Calculations on trigonal Ag2CuIn [P3m1, trigonal] (+1.5% equibiaxial strain in (0001)) with GGA-PBEsol yield an atomic volume of 17 Å³/atom. Calculations on monoclinic GeSi2C2Sn [Cm, monoclinic] with rSCAN yield an atomic volume of 15 Å³/atom. Calculations on InGa5N6 [Cm] with GFN1-xTB (tight binding) yield an atomic volume of 14 Å³/atom. With GGA-PBEsol, we obtain for orthorhombic NaNO2 [Imm2, orthorhombic] an atomic volume of 13 Å³/atom. Experiment gives it a volume of 13.83 Å³/atom (diffraction).